Computed values

formula; symmetry; theory; remark; result; measured
LiNpBr4; Imma, #74; HSE06; -; calculated direct gap Eg^dir 3.51 eV; -
Cs2OsO2Cl4; I4/mmm, #139; HSE06; -; "calculated direct gap Eg^dir 3.10 eV; calculated Eg (with SOC) 3.03 eV; calculated lowest direct bandgap including spin-orbit interaction 3.03 eV"; -
Tl4Ta2S11; P-1; HSE06; -; "calculated direct gap Eg^dir 2.19 eV; calculated Eg (with SOC) 2.09 eV; calculated lowest direct bandgap including spin-orbit interaction 2.14 eV"; -
K2PaSbO6; P4/mmm, #123; HSE06; -; "calculated direct gap Eg^dir 4.43 eV; calculated Eg (with SOC) 4.00 eV; calculated lowest direct bandgap including spin-orbit interaction 4.16 eV"; -
Na3EuF6; R-3; HSE06; -; calculated direct gap Eg^dir 5.23 eV; -
Cu3V(PO4)4; Pm, #6; HSE06; -; calculated direct gap Eg^dir 1.17 eV; -
HgCd(CO3)2; C2/c; r²SCAN; -; "calculated direct gap Eg^dir 2.26 eV; calculated Eg (with SOC) 1.94 eV"; -
CsRbPaO4; I4mm, #107; HSE06; -; calculated direct gap Eg^dir 0.84 eV; -
LiBa3Pu2O9; Cm, #8; HSE06; -; calculated direct gap Eg^dir 2.76 eV; -
Na3Cr2PaSe6; C2/m, #12; HSE06; -; calculated direct gap Eg^dir 0.67 eV; -
K3CeSm3S8; R-3m, #166; HSE06; 4f levels left out; calculated direct gap Eg^dir 2.64 eV; -
FrTlBr2; R-3m; r2SCAN+rVV10; -; "calculated direct gap Eg^dir 3.57 eV; calculated Eg (with SOC) 3.11 eV; calculated lowest direct bandgap including spin-orbit interaction 3.34 eV"; -
Ba2Cu2Cm2Ti2O11; P4/mmm, #123; HSE06; -; calculated direct gap Eg^dir 2.68 eV; -
CsK3Ag2Sb2; Pm, #6; HSE06; -; "calculated direct gap Eg^dir 1.67 eV; calculated Eg (with SOC) 1.55 eV; calculated lowest direct bandgap including spin-orbit interaction 1.63 eV"; -
CsKNbF6; P-31c; r²SCAN; -; calculated direct gap Eg^dir 0.91 eV; -
BaAgPuO5; C2/c, #15; HSE06; -; calculated direct gap Eg^dir 2.27 eV; -
Rb2VI4Br2; C2/m, #12; HSE06; -; calculated direct gap Eg^dir 1.09 eV; -
Ac2NpO6; Pnnm, #58; r²SCAN; -; "calculated direct gap Eg^dir 2.12 eV; calculated Eg (with SOC) 1.85 eV"; -
1T-zirconium diselenide; -; HSE06; -; "calculated direct gap Eg^dir 1.80 eV; calculated Eg (with SOC) 0.81 eV; calculated lowest direct bandgap including spin-orbit interaction 1.63 eV"; smallest direct gap 1.61 eV, band gap 1.1 eV (1T)
Y3Os2O10; P-1, #2; HSE06; -; calculated direct gap Eg^dir 0.19 eV; -
KWO2F3; Imma, #74; HSE06; -; "calculated direct gap Eg^dir 5.81 eV; calculated Eg (with SOC) 5.66 eV; calculated lowest direct bandgap including spin-orbit interaction 5.67 eV"; -
Ba2ZnTeSe5; Cmc2_1, #36; r2SCAN+rVV10; -; "calculated direct gap Eg^dir 0.45 eV; calculated Eg (with SOC) 0.35 eV"; -
PdRhF6; R-3, #148; HSE06; -; calculated direct gap Eg^dir 1.59 eV; -
Rb3Se2S; P-62m, #189; HSE06; -; "calculated direct gap Eg^dir 2.19 eV; calculated Eg (with SOC) 1.77 eV; calculated lowest direct bandgap including spin-orbit interaction 2.09 eV"; -